When Si (diamond, Fd-3m) at ambient pressure is measured, the smallest direct gap is 3.4 eV (approximate). At the HSE06 level, diamond cubic Si [Fd-3m] (at 4.5 GPa) shows a calculated smallest direct gap of 3.340 eV.

In the lab, MgGeN2 (Pna21) shows a band gap of 4.28 eV (film, optical transmittance). At the WC level, magnesium germanium nitride [#156] (-0.8% equibiaxial strain in (0001)) shows a calculated smallest direct gap of 0.194 eV.

In experiments on unstrained LiO (P63/mmc), the optical gap is 3.0 eV (powder, 295 K, UV/Vis diffuse reflectance). According to PBEsol, hexagonal LiO [P63/mmc] (+3% biaxial strain in the (11-20) plane, other dimensions held) has a calculated smallest direct gap of 1.995 eV.

At the HSE06@PBE level, fluorite-type strontium fluoride (-0.75% equibiaxial strain in (110)) shows a calculated smallest direct gap of 9.208 eV.

Measurements on unstrained SiC (cubic, F-43m) find a smallest direct gap of 6.0 eV (300 K). According to HSE06@PBE, 3C-silicon carbide ((110) biaxial strain, ε∥ = +4.5%, ε⊥ = 0) has a calculated smallest direct gap of 5.154 eV.

According to PBE+D3, ordered Ge0.5Si0.5C [#187] (-2% uniaxial deformation along [1-100]) has a calculated smallest direct gap of 1.705 eV.

In the lab, CsCl (CsCl type, Pm-3m) at ambient pressure shows a band gap of 8.3 eV (mostly low-temperature values). At the HSE06 level, α-cesium chloride [#221] (P = 6 GPa) shows a calculated smallest direct gap of 6.210 eV.

Experiment gives unstrained BaS (NaCl structure, Fm-3m) a smallest direct gap of 3.94 eV (2 K, at X). According to GW (G0W0 from PBE), rock-salt BaS [Fm-3m] (-1% biaxial strain in the (001) plane) has a calculated smallest direct gap of 3.569 eV.

Measurements on TlInSe2 (I4/mcm) find a smallest direct gap of 1.36 eV (TlSe type, single crystal, forbidden direct transition fit, optical absorption). According to HSE06@PBE, TlSe-type thallium indium diselenide has a calculated smallest direct gap of 1.127 eV.

When unstrained Cu2O (cuprite, Pn-3m) is measured, the band gap is 2.2 eV. At the WC level, cuprite (cuprous oxide) (+0.5% equibiaxial strain in (001)) shows a calculated smallest direct gap of 0.547 eV.

At the HSE06@PBE level, rhombohedral potassium niobate (P = 4 GPa) shows a calculated smallest direct gap of 4.631 eV.

Experiment gives ZnSe (F-43m) a band gap of 2.7 eV (p-type). According to WC, zinc-blende ZnSe [F-43m] has a calculated smallest direct gap of 1.207 eV.